NbTiBa2O6 (P4/mmm, no. 123) by DFT-PBE => lattice constant a 4.085 Å, lattice constant c 8.167 Å
CuAu-type CGSe by DFT-PBEsol => lattice constant a 3.922 Å, lattice constant c 5.586 Å, density 5.628 g/cm³, mean distance to the nearest neighbour 2.389 Å, mean distance from Ga to its 4 nearest neighbours 2.445 Å; vs experiment: CuGaSe2 (chalcopyrite, I-42d): density 5.56 g/cm³
NiCo3Si8 (Pm-3m, no. 221) by DFT-PBE => lattice constant a 5.368 Å
ZrGeTe (P4/nmm, no. 129) by DFT-PBEsol => lattice constant a 3.843 Å, lattice constant c 8.562 Å; vs experiment: a = 3.83, c = 8.6 Å (diffraction)